We ran HSE06 on a 2D form of magnesium chloride (MgCl2) and found that its electron effective mass is 0.40 m₀.

We ran HSE06 on Pb4SbBr5 (C2/m) (on the lattice of Ba4SbBr5) and found that its electron effective mass is 0.52 m₀.

When CdCr2GeO6 (R3) is calculated with HSE06, the electron effective mass is 1.41 m₀.

When Fr2TeCl6 (Fm-3m) (+2.4% biaxial strain in the (110) plane) is calculated with r²SCAN (remark: doubtful), the electron effective mass is 0.76 m₀.

We ran TPSS on davemaoite (calcium metasilicate) (Pm-3m) (-2.25% biaxial strain in the (001) plane, other dimensions held) and found that its electron effective mass is 0.49 m₀.

We ran GGA-PBEsol on ZnTe (Pnma) (at 0.5 GPa) and found that its electron effective mass is 0.21 m₀. When ZnTe (F-43m) at ambient pressure is measured, the electron mass is 0.13 m_e.

When C6FCl2N3O6 (C2) (at 1.5 GPa) is calculated with rVV10, the electron effective mass is 3.39 m₀.

We ran GGA-PBEsol on Sn2Pb2SSe3 (P3m1) (at 1.5 GPa) and found that its electron effective mass is 0.17 m₀.

When Cs2YBiS4 (P2/m) is calculated with mBJ, the electron effective mass is 0.48 m₀.

We ran r2SCAN+rVV10 on tellurium (Te) (R-3) (at 1.5 GPa) and found that its electron effective mass is 0.10 m₀. As measured, Te (P3121) at ambient pressure has an electron mass of 0.08 m_e (density-of-states).

When Ca2ScNbO6 (Fm-3m) is calculated with MS-PBEl, the electron effective mass is 0.62 m₀.

When C6H10INO2 (P-1) (at 4 GPa) is calculated with rVV10 (remark: doubtful), the electron effective mass is 3.04 m₀.

We ran r²SCAN on ZnBe2S3 (Cc) and found that its electron effective mass is 0.39 m₀.

When BaHOBr (P6_3mc) is calculated with LDA, the electron effective mass is 0.36 m₀.

When InScAl2N4 (I-4m2) is calculated with r²SCAN, the electron effective mass is 0.53 m₀.

When C10H18 (P2_1/c) (at 1 GPa) is calculated with r2SCAN+D3(BJ) (remark: doubtful: two programs disagree under rVV10), the electron effective mass is 1.65 m₀.

We ran r2SCAN+D3(BJ) on C3H3N7S3 (P-1) (remark: doubtful) and found that its electron effective mass is 1.46 m₀.

We ran LDA on Kr (P63/mmc) (at 1 GPa) and found that its electron effective mass is 0.37 m₀. In experiments on Kr (solid, Fm-3m) at ambient pressure, the electron mass is 0.5 m_e (from Wannier series of methyl iodide impurity, impurity absorption spectra).

We ran GGA-PBEsol on Lu2C3N6 (C2/m) and found that its electron effective mass is 0.76 m₀.

We ran r²SCAN on CsAgAu2Se2 (C2/m) (-1.6% biaxial strain in the (001) plane) (remark: doubtful) and found that its electron effective mass is 0.38 m₀.

When Rb2TeCl4Br2 (I4/mmm) (on the lattice of Cs2TeCl4Br2) is calculated with HSE06, the electron effective mass is 0.62 m₀.

When In3Al3As4P2 (Cm) (at 0.5 GPa) is calculated with GGA-PBEsol, the electron effective mass is 0.10 m₀.

When ordered Sn0.25Ge0.75O2 (C2/m) (+2% uniaxial strain along [100], other dimensions held) is calculated with GGA-PBEsol, the electron effective mass is 0.20 m₀.

We ran r2SCAN+D3(BJ) on montroydite (mercuric oxide) (-0.75% uniaxial strain along [100]) and found that its electron effective mass is 1.11 m₀.

We ran r²SCAN on KTiSe2 (C2/c) (on the lattice of RbTiSe2) (remark: doubtful) and found that its electron effective mass is 1.86 m₀.

When BaSP2O8 (C2/m) is calculated with r²SCAN (remark: doubtful), the electron effective mass is 1.02 m₀.

When MnCdS2 (P-4m2) is calculated with r2SCAN+rVV10 (remark: not the ground state), the electron effective mass is 0.23 m₀.

We ran GGA-PBEsol on PbBi2S4 (Cmcm) and found that its electron effective mass is 0.19 m₀.

When cadmium metaborate (CdB2O4) (I4/m) is calculated with r²SCAN, the electron effective mass is 0.58 m₀.

We ran v2-sregTM on TlMgSbBr6 (P312) and found that its electron effective mass is 1.17 m₀.

We ran GGA-PBEsol on ScGaAlN3 (P3m1) and found that its electron effective mass is 0.46 m₀.

When a 2D form of cadmium chloride (CdCl2) is calculated with GLLB-SC, the electron effective mass is 0.55 m₀.